Calculated properties

Compound	Space group	Case	Functional	Remark	Calculated bandgap energy [eV]	lab value
In₅N₂P₃	Cm, No. 8	(010) slab, 3.9 Å film	HSE06	-	2.46	-
Pd₂B	Pnnm, No. 58	(001) slab, 4.7 Å film	PBEsol	-	0.00	-
LaCo₄B₄	P4₂/n, No. 86	-	HISS	-	0.00	-
Cr₃Co	-	(001)-oriented slab, about 8 Å thick ({110} on the underlying cubic axes)	vdW-DF2	doubtful	0.00	-
Ca₃STe₂	P6₃/mmc, No. 194	(10-10) slab, 11.0 Å film	HSE06	doubtful: the cells may differ in a second way, such as a distortion that only some of them made, so their differences needn't come from the stated change	1.11	-
VMoSi	-	(10-10)-oriented slab, about 12 Å thick (on the ordered crystal's own axes)	HSE06	-	0.00	-
BaZnInGa₂	Imm2, No. 44	(010) slab, 11.3 Å film	r2SCAN	-	0.00	-
YNiGe₃	Cmmm, No. 65	(100) slab, 4.0 Å film	HISS	-	0.00	bulk YNiGe3 (Cmmm): band gap = 0 eV (a metal, no gap)